| Crystal | Symmetry | System | Functional | Remark | Result | lab value |
|---|---|---|---|---|---|---|
| Th2Ge2NbN7 | No. 113 | - | HSE06 | - | formation energy per atom -1.0 eV atom⁻¹ | - |
| K2TaNbO4 | P-6m2 | - | HSE06 | - | calculated smallest direct gap 2.06 eV | - |
| strontium indium arsenide (SrIn2As2) | No. 194 | - | HSE06+D3 | - | net spin moment 0.0 μ_B/atom | - |
| scandium niobium oxide (ScNbO4) | No. 18 | - | r2SCAN | - | net spin moment 0.0 μ_B/atom | - |
| rubidium copper tantalum telluride (Rb2CuTaTe4) | No. 70 | - | r2SCAN | - | K0 16 GPa | - |
| cesium copper oxide (Cs3CuO3) | No. 2 | - | r2SCAN | - | net spin moment 0.0 μ_B/atom | - |
| cesium platinum telluride (Cs2PtTe2) | No. 71 | temperature: 600, bands: hse06, doping: 21 | Boltzmann transport at a constant relaxation time (r2SCAN's bands fitted to HSE06's, with spin-orbit coupling) | - | p-type Seebeck coefficient S (CRTA, p = 10²¹ cm⁻³, T = 600 K) 136 μV/K; hole conductivity effective mass at p = 10²¹ cm⁻³ and 600 K 1.27 mₑ; p-type Fermi surface complexity factor Nv*K* (10²¹ cm⁻³, 600 K) 3.0; (S²σ)_max for hole doping (CRTA, τ = 10 fs, T = 600 K) 41.1 μW/(cm K²); best-axis power factor S²σ at optimal hole doping at 600 K for a relaxation time of 10 fs 90.6 μW/(cm K²); p-type power factor anisotropy at 600 K (best-axis peak over worst-axis value at the same doping) 26.6 | - |
| LiBO2 | No. 57 | gap: HSE06, wavelength: 589, thickness: 500 | an independent-particle absorption spectrum (r2SCAN, shifted to HSE06's gap) | - | calculated optical absorption edge minus bandgap 0.13 eV; n(589 nm) 1.60; optical anisotropy Δn (589 nm) 0.099 | - |
| zirconium tantalum carbide (ZrTaC2) | No. 166 | - | r2SCAN | - | imaginary part of the interband dielectric function averaged over 800–2500 nm 14.2; average 700–1350 nm optical absorption per particle volume for a small spherical nanoparticle in water 12.4 μm² per μm³; average 400–700 nm optical absorption per particle volume for a small spherical nanoparticle in water 14.7 μm² per μm³ | - |
| ZnBi3PbLi3Cl16 | No. 81 | - | r2SCAN | - | formation energy per atom -1.4 eV atom⁻¹ | - |
| lanthanum thorium silicide (La3ThSi8) | No. 21 | - | Eliashberg theory (on r2SCAN's linear response, with PBEsol's spin-orbit correction) | - | r2SCAN superconducting coherence length in the clean limit, including any spin-orbit correction 167 nm; electron–phonon coupling constant times mean square phonon energy (r2SCAN, including any spin–orbit correction) 400 meV²; r2SCAN logarithmically averaged phonon energy ħω_log, with the spin-orbit coupling correction if any 18.5 meV | - |
| Nb3TiHf2O9N3 | No. 4 | (001)-oriented surface | r2SCAN | - | surface energy per unit area 1.1 J/m2 | - |
| CdAl2SiN4 | Pmn21 | - | r2SCAN+rVV10 | - | formation energy per atom -1.2 eV atom⁻¹ | - |
| molybdenum gallium boride (Mo2GaB) | No. 194 | spin-orbit: if heavy | anisotropic Eliashberg theory in r2SCAN | - | Tc (anisotropic Eliashberg, r2SCAN, any SOC correction included) 0.1 K | - |
| BeSi4O9 | No. 66 | (010)-oriented surface | r2SCAN | - | surface energy per unit area 0.7 J/m2 | - |
| strontium tungsten oxide (SrWO4) | No. 230 | temperature: 300 | r2SCAN+U | - | largest eigenvalue of κ_lat (r2SCAN+U, phonon BTE, T = 300 K) 0.91 W/m·K; κl,avg (300 K, isotopically pure, BTE, r²SCAN+U) 0.97 W/m·K; four-phonon contribution to the total scattering rate of heat-carrying phonons at room temperature (BTE, r2SCAN+U) 12.7 %; phonon mean free path at 50% cumulative lattice thermal conductivity at room temperature (BTE, r2SCAN+U) 9.0 nm; κph,a (300 K, r2SCAN+U BTE) 0.91 W/m·K; b-axis κL at room temperature from the phonon BTE with r2SCAN+U 0.91 W/m·K | SrWO4 (I41/a): thermal conductivity = 3.133 W/(m K) (in the basal plane, 303.15 K, laser flash diffusivity with DSC specific heat) |
| paracostibite (CoSbS) | - | - | an optimally tuned hybrid (PBE-based) | - | tuned fraction of short-range exact exchange 8.3 %; quadratic spread of the Wannier function used to tune the functional 4.66 Å² | - |
| cobalt zinc boride (Co7ZnB4) | No. 38 | - | r2SCAN | the magnetic order is undecided | net spin moment 0.0 μ_B/atom | - |
| lithium tungsten molybdenum nitride (Li2WMo3N6) | No. 193 | - | r2SCAN | - | atomic volume 9 Å^3/atom | - |
| smirnite (Bi2O5Te) | - | - | DD-r2SCANH with spin-orbit coupling | - | smallest vertical gap relative to the band gap Eg, both from DD-r2SCANH 0.00 eV | - |
| tungsten technetium silicide (WTc4Si3) | No. 140 | (112)-oriented surface | r2SCAN | - | work function φ 4.6 eV | - |
| In2Cu2TeS3 | No. 5 | - | r2SCAN with independent particles and HSE06's gap, at long wavelengths | - | independent-particle birefringence Δn in the long-wavelength limit 0.056; index of refraction n(λ → ∞) at the independent-particle level 2.90 | - |
| platinum boride (Pt2B) | No. 136 | - | r2SCAN | - | 58.4 nm reflectivity calculated with time-dependent DFT 18.0 %; 30.4 nm reflectivity calculated with time-dependent DFT 3.07 %; absorption length at 58.4 nm (TDDFT) 5.6 nm; absorption length at 30.4 nm (TDDFT) 9.9 nm | - |
| Na4CdP2 | C2 | - | r2SCAN+rVV10 | - | formation energy per atom -0.4 eV atom⁻¹ | - |